DFT results

WTiO4 (space group Cmmm) / PET-OMat-S (machine-learned potential) (remark: doubtful: it relaxed to a cell whose proportions differ from the given one's by over 8%; without LO-TO splitting) / top zone-centre optical mode: 739 cm-1
PbTiO3 (space group Pm-3m), on the lattice of PbHfO3 / DFT-PBE / lowest optical phonon frequency at Γ (imaginary shown as negative): -349.8 cm-1 / average high-frequency dielectric constant: 9.012 / long-wavelength refractive index n∞ averaged over polarisation directions: 3.002 / optical birefringence (extraordinary minus ordinary): 0.000 [expt.: unstrained PbTiO3 (P4mm): electronic permittivity 6.25, refractive index 2.668 (ceramic, at 633 nm, 300 K, ellipsometry)]